SnSi3C4 in P-43m, -3.6% uniaxial deformation along [111] / DFT (r2SCAN) / average volume per atom 11 Å^3/atom
Au3Si in Fm-3m / DFT (r2SCAN) / average volume per atom 17 Å^3/atom
GaP (gallium monophosphide) in P63/mmc, at a pressure of 3 GPa / GFN1-xTB (tight binding) / average volume per atom 25 Å^3/atom [measured: GaP (F-43m) at ambient pressure: volume = 20.24 Å³/atom (diffraction)]
cubic SrTaO3 / DFT (r2SCAN) / average volume per atom 13 Å^3/atom
Hf3ZrO8 in Pmm2, +1% uniaxial deformation along [001] / DFT-LDA / average volume per atom 11 Å^3/atom
Mo6PtAl in Pm-3, +2.25% uniaxial strain along [111] / DFT (PBEsol) / average volume per atom 15 Å^3/atom
GaAl2BN4 in P-6m2, at 2 GPa / PBE+D3(BJ) / average volume per atom 11 Å^3/atom
EuSnN2 in P3m1 / SevenNet-l3i5 (machine-learned potential) / average volume per atom 18 Å^3/atom
Pd2Ni2GeSi3 in Pm, biaxial ε∥ = +0.75%, (010) plane / DFT-LDA / average volume per atom 13 Å^3/atom
Zn2PBr in R3m, biaxial ε∥ = +2%, (0001) plane / rev-vdW-DF2 / average volume per atom 25 Å^3/atom
Ba2TiSnO6 in Pmm2, +1.5% uniaxial deformation along [001] / rigid-ion Morse (force field) (remark: doubtful) / average volume per atom 14 Å^3/atom
Ti3PtSi4 in Pm, biaxial ε∥ = +0.75%, (010) plane / DFT (PBE) / average volume per atom 15 Å^3/atom
anatase titanium(IV) oxide in I41/amd / DFT (r2SCAN) / average volume per atom 11 Å^3/atom [measured: volume = 11.36 Å³/atom (diffraction)]
Ti3TaO8 in Immm / SevenNet-l3i5 (machine-learned potential) / average volume per atom 11 Å^3/atom
Mo2SSe2Te in P3m1, P3m1-ordered, unlike-pair fraction 4% / MACE-MPA-0+D3(BJ) (machine-learned potential) / average volume per atom 21 Å^3/atom
WMoO6 in P4mm / DFT (PBE) / average volume per atom 14 Å^3/atom
GeTiCSn in P3m1 / AM05 / average volume per atom 18 Å^3/atom
TiVO4 in I-4m2 / DFT-LDA / average volume per atom 11 Å^3/atom
Pb2SnHgTe4 in P4/mmm, biaxial ε∥ = +3%, (110) plane / PET-MAD-S 1.6 (machine-learned potential) / average volume per atom 35 Å^3/atom
ZnAg2Ge in Fm-3m / SCAN / average volume per atom 17 Å^3/atom
BaLaAu10 in Pmmm / PET-MAD-S 1.6 (machine-learned potential) / average volume per atom 22 Å^3/atom
CuZnS2 in P3m1, biaxial ε∥ = +2%, (0001) plane / DFT (PBEsol) / average volume per atom 18 Å^3/atom
GeC in P3m1, -3% biaxial strain in the (0001) plane / GFN1-xTB (tight binding) / average volume per atom 12 Å^3/atom
Zr2CN in Pnnm / DFT (PBEsol) / average volume per atom 12 Å^3/atom
Ca2ZnF6 in Immm / DFT (PBEsol) / average volume per atom 12 Å^3/atom
Nb4AsP3 in C2, biaxial ε∥ = +2.25%, (010) plane / DFT (PBEsol) / average volume per atom 16 Å^3/atom
BaSn5 in P6/mmm / DFT (PBE) / average volume per atom 31 Å^3/atom
Li2TaNbO6 in I4mm / DFT (PBEsol) / average volume per atom 12 Å^3/atom
CoAgGaSb in Pmn21 / DFT (PBE) / average volume per atom 18 Å^3/atom
Hf2Zr2NbC3N2 in Imm2, -4.5% biaxial strain in the (100) plane / PET-OMat-S (machine-learned potential) / average volume per atom 11 Å^3/atom
Sc5In2N7 in R-3m, +0.75% biaxial strain in the (0001) plane / PET-OMat-S (machine-learned potential) / average volume per atom 12 Å^3/atom
B4N3P in Pmm2 / GFN1-xTB (tight binding) / average volume per atom 10 Å^3/atom